r2SCAN meta-GGA run on BaCr2O4 in Pmmn finished: computed band gap = 2.1 eV
r2SCAN+rVV10 run on Zr6CuO in P-1 finished: computed band gap = 0.0 eV
GW (G₀W₀@r2SCAN) run on In3PTe3 in Pmn21, start: r²SCAN finished: computed band gap = 0.7 eV
HSE06 hybrid DFT run on BaPdS2 in Cmcm finished: computed band gap = 1.3 eV
r2SCAN meta-GGA run on Nb4C3 in R-3m finished: computed band gap = 0.0 eV
GW (G₀W₀@r2SCAN) run on (NO2)SbF6 in Cmmm, start: r²SCAN finished: computed band gap = 9.3 eV
DD-r2SCANH with spin-orbit coupling run on KCu2TaSe4 in Ama2 finished: computed band gap = 3.0 eV
r2SCANh run on BiCu16Ga15Te16S16 in P1 finished: computed band gap = 1.6 eV
r2SCAN+U run on Ca8ZnBeFe6Si16O48 in C2 finished: computed band gap = 3.0 eV
PBE0 run on monoclinic ZrO2 in P21/c finished: computed band gap = 6.0 eV; vs expt.: band gap 5.5 eV
DD-r2SCANH with spin-orbit coupling run on BaCuSeF in P4/nmm finished: computed band gap = 2.9 eV; vs expt.: band gap 3.0 eV (optical measurement)
r2SCAN+rVV10 run on ZnZrB4C16N16 in P-3m1 finished: computed band gap = 0.0 eV